fcc Fe23B6: calculated and measured properties

Volume. Calculations give 10.46 Å³/atom with r2SCAN. In the lab it is 10.74 Å³/atom (diffraction).

Density. Calculations give 7.39 g/cm³ with r2SCAN. In the lab it is 7.38 g/cm³ (cubic).

Lattice constant a. Calculations give 10.45 Å with PBEsol. Experiment gives 10.67 Å (cubic) and 10.761 Å (diffraction).